Li2Be2CS (P4mm) / LDA / average volume per atom 9.9 Å3/atom
Hg4SSe2Te (Cm) / r2SCAN / average volume per atom 30.1 Å3/atom
Ni5CuSn6 (P-3m1) / LDA / average volume per atom 16.5 Å3/atom
WMoN2 (P-3m1), -1% biaxial strain in the (11-20) plane / SevenNet-0 (machine-learned potential) / average volume per atom 10.2 Å3/atom
KInH2O2 (Pm) / PBEsol / average volume per atom 12.5 Å3/atom
Cd4TeS3 (P-43m) / PBEsol / average volume per atom 27.0 Å3/atom
CdAuAlSe4 (R3m) / MACE-MPA-0 (machine-learned potential) / average volume per atom 26.3 Å3/atom
VNbS4 (P21/c) / r2SCAN / average volume per atom 18.7 Å3/atom
SnHg2SeTe2 (P-3m1) / PET-OMat-S (machine-learned potential) / average volume per atom 28.7 Å3/atom
Tl2Ga2SeTe3 (Fmm2), -1.5% uniaxial strain along [100] / MACE-MPA-0 (machine-learned potential) / average volume per atom 31.4 Å3/atom
Hf3ZrO8 (Pmm2) / r²SCAN+rVV10 / average volume per atom 11.0 Å3/atom
SiC (P63mc), -0.8% biaxial strain in the (0001) plane / GFN1-xTB (tight binding) / average volume per atom 11.1 Å3/atom [measured: unstrained SiC (R3m): volume = 10.35 Å³/atom (diffraction)]